First-principles data

crystal, space group, case, theory, remark, result, experiment
Ga7Te10, R32, "neutral Te vacancy (site 5 of 5), 34-atom cell, Te-rich", MACE-MPA-0+D3(BJ) (machine-learned potential), -, ΔEf 2.01 eV, -
Sn₂ZrTiO₆, I4mm, -, PBEsol, -, "relative permittivity εr (electronic contribution, averaged over directions) 6.888; directionally averaged long-wavelength refractive index 2.625", -
Ta₃NbN₄, Pm, -, PBEsol, -, electronic density of states near the Fermi level (within about 0.4 eV) 0.317 states/eV per atom, -
HfSiC₂, R3m, "neutral interstitial fluorine (Fᵢ), 28-atom cell, μi = μi(pure element)", PBEsol, doubtful, ΔEf -1.30 eV, -
VO₂, -, "(100) slab, film thickness ~11 Å", PW91, -, electronic density of states near the Fermi level (within about 0.2 eV) 0.446 states/eV per atom; degree of spin polarisation around EF 89.70 %; max. atomic spin moment ms 1.242 μB, -
KRb2Bi, F-43m, -, LDA, -, atomic volume 39.2 Å3/atom, -
ThPt₂, Fd-3m, "neutral missing thorium atom (v_{Th}), 24-atom supercell, Pt-rich conditions", LDA, doubtful: it includes the strain energy of another functional's geometry, ΔEf -2.41 eV, -
Cd₂SSe(110) surface, P4/mmm, 10.9 Å thick film, LDA, doubtful, electronic density of states near the Fermi level (within about 0.2 eV) 0.121 states/eV per atom, -
rock-salt KI, -, -, PBE+SOC, -, atomic volume 45.9 Å3/atom, volume 43.78 Å³/atom (diffraction)
D019 Ti3Ga, P63/mmc, "In substituting for Ga, 1 in 6", r²SCAN+rVV10, -, ΔE_sub 0.82 eV, -
orthorhombic OsB2, Pmmn, "(100) surface, 7.2 Å film", PET-OMAD-S (machine-learned potential), -, surface energy σ 2.73 J/m², -
Rh, Fm-3m, "(001) surface, 11.5 Å film", PBE, -, E_vac − EF 5.08 eV, Rh (Fm-3m): work function 4.6 eV (photoelectric)
Pb5S2Se3, C2/m, -, PET-OMAD-S (machine-learned potential), -, E_f -0.53 eV/atom, -
GeSiP₂(010) surface, Cm, 3.5 Å thick film, PBEsol, -, conduction band minimum below the vacuum level 4.52 eV, -
Co4NiCu, Cm, -, MACE-MPA-0 (machine-learned potential), -, transverse elastic wave velocity in the polycrystal 3.097 km/s; θD^el 461.4 K, -
Ni₂GeSi(010) surface, Pmc2₁, 5.6 Å thick film, PBEsol, -, average nearest-neighbor distance 2.262 Å; extent of the slab's atomic coordinates along the surface normal 4.179 Å; separation of the closest pair of atoms 2.220 Å, -